C3Hf4N (space group #65) was studied in rev-vdW-DF2, where its N(E) within ~0.4 eV of EF equals 0.178 states/eV per atom.

The (100) surface of Si6TaW2 (space group #12) (thickness t = 7.9 Å) was studied in r2SCAN, where its N(E) within ~0.2 eV of EF equals 0.519 states/eV per atom.

MoTe4Zr (space group #11) was studied in LDA (remark: doubtful: it includes the strain energy of another functional's geometry), where its formation energy per atom equals -0.50 eV atom⁻¹.

Within PBEsol, O6Si2Sn (space group #21) is found to have an electron effective mass m* of 1.43 m0.

A neutral vacancy on the Sb sublattice (6-fold site) in a sheet of Sb2Se3 (30-site supercell) was studied in PBE, where its vacuum work function equals 5.26 eV.

A free-standing 2D crystal of FeS (space group #129) (3L) was studied in LDA (remark: doubtful), where its vacuum work function equals 5.09 eV.

Within PET-OMat-S (machine-learned potential), GaSb is found to have a GH of 30.28 GPa, a modulus of elasticity (Hill average) of 74.37 GPa, a c11 of 74.32 GPa, a c12 of 31.19 GPa, a c44 of 38.02 GPa and an isotropic Poisson ratio (VRH) of 0.228. When it is measured, the shear modulus is 34.2 GPa (isotropic average of measured elastic constants), the Young's modulus is 85 GPa (polycrystal, 298 K), the C11 is 88.39 GPa (298 K, ultrasonic wave velocities), the C12 is 40.33 GPa (cubic, single crystal, 298 K), the C44 is 43.2 GPa (cubic) and the Poisson's ratio is 0.3 (sphalerite).

An As substitutional on S (next to 2 Cd and 2 Zn) in CdS3Zn2 (space group #119) (1 of 15 replaced) was studied in PBE0 (remark: doubtful), where its theoretical largest energy gap near the Fermi level equals 1.773 eV.

A free-standing 2D crystal of ordered Sc2S1.5Se1.5 was studied in PBE, where its ionization potential (IP) equals 6.49 eV.

The (0001) surface of alpha-quartz GeO2 (space group #152) (thickness t = 17.1 Å) was studied in r2SCAN+SOC, where its theoretical minimum direct band gap equals 4.000 eV. In experiments on bulk GeO2 (hexagonal, quartz type, P3121), the band gap is 6.6 eV.

Within PBEsol, As2Ga3Sb (space group #44) is found to have a lattice parameter a of 4.127 Å, a lattice parameter b of 12.37 Å, a c lattice constant of 5.824 Å, a calculated density of 5.371 g/cm³, a mean nearest-neighbor separation of 2.490 Å and a minimum atomic pair distance r_min of 2.467 Å.

CN4Nb5 (space group #87) was studied in PBE, where its N(E) within ~0.2 eV of EF equals 0.387 states/eV per atom.

Cs2Pd3S4 (space group #69) was studied in PET-MAD-S 1.6 (machine-learned potential), where its bulk modulus B0 equals 26 GPa.

Within PET-OMAD-S (machine-learned potential), a N substitutional on C in CGeSiSn (space group #160) (1 of 7 replaced) is found to have a substitution energy of -0.89 eV.

KNa3O6Te2 (space group #147) was studied in r2SCAN, where its electron effective mass m* equals 1.46 m0.

A neutral O interstitial in ordered In0.5Al0.5N (space group #122) (32-atom cell, μi = μi(pure element)) was studied in PBEsol+D3(BJ) (remark: doubtful: it includes the strain energy of another functional's geometry), where its defect formation enthalpy ΔHf equals 0.97 eV.

Within PBE, a neutral H interstitial in ordered Hf0.75Ti0.25O2 (space group #42) (24-site supercell) is found to have a greatest distance moved by any host atom of 0.381 Å.

Within PBEsol, α-MoSi2 (space group I4/mmm) is found to have a N(E) within ~0.2 eV of EF of 0.088 states/eV per atom.

Be3MgO4 (space group #8) was studied in PBE, where its bulk modulus B0 equals 170 GPa.

Within PBEsol, the (010) surface of AlGaInN3 (space group #8) (thickness t = 9.7 Å) is found to have an EA of 4.32 eV.

Within PET-OMAD-S (machine-learned potential), the (10-10) surface of MoN (space group #194) (thickness t = 7.4 Å) is found to have a surface energy per unit area of 1.91 J m⁻².

Cu2Mg2SbSn (space group #31) was studied in r2SCAN, where its N(E) within ~0.4 eV of EF equals 0.249 states/eV per atom.

A neutral O vacancy (next to 1 Sn and 1 Zr) in Ba2ZrSnO6 (space group P4/mmm) (30-atom cell, from the pure elements) was studied in PBE, where its defect formation enthalpy ΔHf equals 4.09 eV.

Within LDA, NbS2Se2W (space group #8) (remark: doubtful: it includes the strain energy of another functional's geometry) is found to have a formation energy per atom of -0.91 eV atom⁻¹.